Calculated properties

Calculations on NbTiSi2 [Pmmm] with PBE yield a DOS near EF (about ±0.2 eV) of 0.604 states/eV per atom, an avg. Fermi velocity vF of 4.496 10⁵ m/s, a shear modulus (VRH average) of 63.59 GPa, a Young's modulus (Voigt–Reuss–Hill average) of 166.7 GPa, a Voigt-Reuss-Hill Poisson ratio ν_VRH of 0.311 and a polycrystalline longitudinal sound velocity of 6.583 km/s.
In the lab, Mg2SiO4 (Fd-3m) shows a density of 3.563 g/cm³ (ringwoodite, anhydrous) and a = 8.08 Å (spinel). Calculations on γ-dimagnesium silicate with PBEsol yield a theoretical density of 3.547 g/cm3, a mean distance to the closest neighbouring atom of 1.785 Å, a lattice parameter a of 8.077 Å and a mean Mg-site bond distance (CN = 6) of 2.064 Å.
Measurements on NaNiO2 (C2/m) find an ordered moment of 1 μB (monoclinic Jahn-Teller distorted layered structure, powder, for Ni, neutron diffraction). With PBEsol, we obtain for O'3-sodium nickel dioxide a DOS near EF (about ±0.2 eV) of 0.247 states/eV per atom, an avg. Fermi velocity vF of 1.374 10⁵ m/s, a spin polarisation of the electronic states near the Fermi level of 86.61 % and a maximum atom-resolved spin moment of 0.701 μB.
Calculations on SrCo4O7 [C2/c] with PBE+U yield a lattice parameter a of 13.49 Å, a b-axis lattice constant of 9.317 Å, a lattice parameter c of 5.767 Å and a β (conventional cell) of 106.5 degrees.
Calculations on CaSnCl4 [P4/nmm] (at 4 GPa) with HSE06@PBE yield a computed bandgap of 3.57 eV.
Calculations on Li5BiO [F-43m] (at 4 GPa) with HSE06@PBE yield a computed bandgap of 1.18 eV.
Calculations on titanium orthosilicate [Cmmm] with LDA yield a computed bandgap of 1.00 eV.
With PBEsol, we obtain for ReCoNiAl [P4mm] (in the FeCoNiAl lattice) a DOS near EF (about ±0.2 eV) of 1.038 states/eV per atom, an avg. Fermi velocity vF of 2.444 10⁵ m/s, a spin polarisation of the electronic states near the Fermi level of -3.44 % and a maximum atom-resolved spin moment of 0.312 μB.
Calculations on GaBN2 [Aem2] with rev-vdW-DF2 yield an average volume per atom of 10.9 Å³/atom.
Calculations on In3N2Sb [Imm2] with PBEsol yield an E_f of 0.14 eV/atom.
With r2SCAN, we obtain for ordered ZnSe0.5Te0.5 [P3m1] an E_f of -0.67 eV/atom.
Calculations on Ag5CuSn2 [Pm] (+2% axial strain in the [010] direction) with r2SCAN (remark: doubtful) yield a strain energy Es of 1.773 meV atom⁻¹.